Computed values

- hexagonal HoLiGe (P6̄2m): r2SCAN mean atomic volume 20.0 Å3/atom
- monoclinic ScSrO₂ (P2₁/m): r2SCAN mean atomic volume 19.8 Å3/atom
- DyZr3N2 (R-3m): r2SCAN mean atomic volume 17.5 Å3/atom
- rhombohedral GaFe₃As₂ (R3̄m): r2SCAN mean atomic volume 14.9 Å3/atom
- orthorhombic Tc₆Cu₄Sr₇O₂₁ (Fmmm): r²SCAN+U mean atomic volume 13.7 Å3/atom
- monoclinic silver selenide (Ag₂Se) (C2/m), non-spin-polarized: HSE06 mean atomic volume 26.2 Å3/atom; vs measured: Ag2Se (P212121): volume = 19.86 Å³/atom (290 K, diffraction)
- orthorhombic Al₂VLa (Cmcm): r2SCAN mean atomic volume 22.0 Å3/atom
- In2C (I4/mmm): r2SCAN mean atomic volume 23.2 Å3/atom
- BaTi2PdAs4 (Pbcm): r2SCAN mean atomic volume 21.0 Å3/atom
- trigonal TiSc₂Na₂KSe₆ (P3̄m1): r2SCAN mean atomic volume 23.4 Å3/atom
- trigonal Ge₂S₃F₂ (P3̄c1): r²SCAN+rVV10 mean atomic volume 22.1 Å3/atom
- triclinic CuAgSF₆ (P1): r²SCAN+rVV10 mean atomic volume 13.8 Å3/atom